First-principles data

Within r2SCAN+D3(BJ), CaAgAs (space group P63mc) (on the lattice of CaAgSb) (remark: doubtful: the gap is so narrow that the bands may be crossed or inverted) is found to have a calculated energy band gap of 0.08 eV.
Li₃NbO₄ (space group I4/mmm, #139) (at 3 GPa) was studied in evGW0@PBEsol, where its calculated energy band gap equals 3.19 eV.
Within hybrid DFT (HSE06), MgSnF₆ (space group P312, #149) is found to have a calculated energy band gap of 7.57 eV.
BeS (space group P-3m1, #164) ((0001) plane strained biaxially by -1%) was studied in r2SCAN+D3(BJ), where its calculated energy band gap equals 4.05 eV. Measurements on unstrained BeS (F-43m) find a band gap of 5.5 eV.
Ba6ZrS8 (space group Fm-3m) was studied in CAM-B3LYP, where its calculated energy band gap equals 5.99 eV.
Ta4Nb4MnFe (space group Cmmm) was studied in HISS, where its calculated energy band gap equals 0.00 eV.
PbBrI (space group R-3m, #166) was studied in r2SCAN-L, where its calculated energy band gap equals 2.34 eV.
monoclinic BaBiO₃ (space group C2/m, #12) was studied in hybrid DFT (HSE06), where its calculated energy band gap equals 0.92 eV.
LaYV₂O₈ (space group I-4, #82) ((100) plane strained biaxially by -3%) was studied in optB88-vdW, where its calculated energy band gap equals 2.74 eV.
CoPdZn₁₀ (space group C2/m, #12) was studied in DFT (r2SCAN), where its calculated energy band gap equals 0.00 eV.
Mg2CdZnO4 (space group I-42m) was studied in r2SCAN+rVV10, where its calculated energy band gap equals 1.85 eV.
Within hybrid DFT (HSE06), InGaN2 (space group R-3m) (at 6 GPa) is found to have a calculated energy band gap of 1.88 eV. In experiments on In0.5Ga0.5N (alloy, wurtzite, P63mc), the band gap is 1.75 eV (film, 295 K, optical absorption).
Within r2SCAN+D3(BJ), Ta₃Si₂ (space group P4/mbm, #127) is found to have a calculated energy band gap of 0.00 eV.
Within HISS, MgLaYAl (space group F-43m, #216) is found to have a calculated energy band gap of 0.00 eV.
AgAlTe₂ (space group I-42d, #122) ((110) plane strained biaxially by -0.8%) was studied in r2SCAN+D3(BJ), where its calculated energy band gap equals 1.80 eV. In the lab, unstrained AgAlTe2 (I-42d) shows a band gap of 2.3 eV.
PtNi (space group R-3m) was studied in hybrid DFT (HSE06), where its calculated energy band gap equals 0.00 eV. Experiment gives Pt0.5Ni0.5 (alloy, disordered fcc, Fm-3m) a band gap of 0 eV (a metal, no gap).
Within DD-r2SCANH, Mg2GeO4 (space group Fd-3m) is found to have a calculated energy band gap of 6.83 eV. Experiment gives Mg2GeO4 (spinel, Fd-3m) an optical gap of 5.1 eV (film, spectroscopic ellipsometry).
Within hybrid DFT (HSE06), Ba₂MgS₂Br₂ (space group I4/mmm, #139) is found to have a calculated energy band gap of 3.45 eV.
Within HISS, Sr₄PtPd (space group C2/m, #12) (lattice parameters set to Ba₄PtPd values) is found to have a calculated energy band gap of 0.00 eV.
4H-Ag (space group P63/mmc) (+1% biaxial strain in the (0001) plane) was studied in MN12-SX, where its calculated energy band gap equals 0.00 eV. Experimentally, unstrained Ag (Fm-3m) has a band gap of 0 eV (a metal, no gap).
YLiAu₄ (space group R3m, #160) was studied in DFT-PBEsol, where its calculated energy band gap equals 0.00 eV.
Hg4SeTe3 (space group Amm2) (on the lattice of Cd4SeTe3) was studied in MS2, where its calculated energy band gap equals 0.00 eV.
Within DFT (LDA), LiSbSe₂ (space group R-3m, #166) is found to have a calculated energy band gap of 0.53 eV.
KVOBr₃Cl (space group P1, #1) ((001) plane strained biaxially by +1.5%) was studied in DFT (r2SCAN), where its calculated energy band gap equals 1.00 eV.
Within optB86b-vdW, V₂Ru (space group P4/mmm, #123) is found to have a calculated energy band gap of 0.00 eV.
Within HSE03, TiNb5 (space group Cmmm) (at 5 GPa) is found to have a calculated energy band gap of 0.00 eV.
SrPbCdO₂ICl (space group Cm, #8) was studied in hybrid DFT (HSE06), where its calculated energy band gap equals 3.74 eV.
SnGeSTe (space group R3m, #160) ((0001) plane strained biaxially by +1.6%) was studied in hybrid DFT (HSE06) (remark: doubtful: the k-points may have missed a band edge, or a crossing of bands), where its calculated energy band gap equals 0.39 eV.
InAl4PAs4 (space group R3m) (+0.75% uniaxial strain along [0001]) was studied in HISS, where its calculated energy band gap equals 1.70 eV.
Al₂NP (space group Pmn2₁, #31) ((001) plane strained biaxially by -1.5%) was studied in GW (G0W0@r2SCAN), where its calculated energy band gap equals 1.44 eV.
chalcopyrite MgSiN₂ ((001) plane strained biaxially by +2%) was studied in DD-RSH-CAM, where its calculated energy band gap equals 5.79 eV. Experiment gives unstrained MgSiN2 (wurtzite-type superstructure, orthorhombic, Pna21) a band gap of 5.6 eV (powder, X-ray absorption and emission spectroscopy).
Within PBE0, kawazulite (Bi₂Te₂Se) (uniaxial strain ∥ [1-100]: +1.5%) is found to have a calculated energy band gap of 1.11 eV. Measurements on Bi2Te2Se (R-3m) find a band gap of 0.3 eV (n-type).